r²SCAN+D3(BJ) run on Ge2S2SeTe (space group Pm), biaxially strained by +1% in the (100) plane finished: computed electronic band gap = 0.0 eV
r²SCAN run on Hf3Pt (space group Cmcm) finished: density of states within about 0.2 eV of the Fermi energy = 1.032 states/eV per atom
HISS run on C4H5N3O5 (space group P-1), external pressure of 3 GPa (remark: doubtful) finished: directionally averaged hole effective mass (harmonic mean) = 2.567 m_0
MACE-MPA-0 (machine-learned potential) run on BaWPO6 (space group P312) finished: volume per atom = 14 Å3/atom
r²SCAN run on Fe2IrB3 (space group R32) finished: density of states within about 0.2 eV of the Fermi energy = 0.436 states/eV per atom, Hill shear modulus = 158.7 GPa, Hill-averaged Young's modulus = 406.8 GPa, C11 = 446.4 GPa, C12 = 230.6 GPa, C13 = 194.1 GPa
PET-OMat-S (machine-learned potential) run on Ta5W2 (space group I4/mmm) finished: enthalpy of formation = 0.0 eV per atom
MS-B86bl run on Ir4As4TeS3 (space group R3) finished: directionally averaged hole effective mass (harmonic mean) = 0.544 m_0, median optical transition energy E_med = 3.997 eV
r²SCAN run on VMnFeMg (space group P4/nmm) (remark: doubtful) finished: computed electronic band gap = 0.0 eV
PBEsol run on BaMn2As2 (barium manganese arsenide) (space group I4/mmm), biaxially strained by +2% in the (100) plane finished: computed electronic band gap = 0.0 eV [measured: unstrained BaMn2As2 (I4/mmm): band gap = 0.86 eV (single crystal, infrared transmission)]
GW (G0W0@HSE06) run on NaGaCl3Br (space group Cm), uniaxial [010] strain of -1.2% finished: computed lowest direct band-gap energy E_dir = 7.259 eV
PBEsol run on Zr4TiN5 (space group C2/m), on the lattice of Zr4TiO5 finished: density of states within about 0.2 eV of the Fermi energy = 0.372 states/eV per atom
r²SCAN run on NbCu3 (space group Pm-3m), on the lattice of NbRu3 (remark: doubtful) finished: bulk elastic modulus = 117 GPa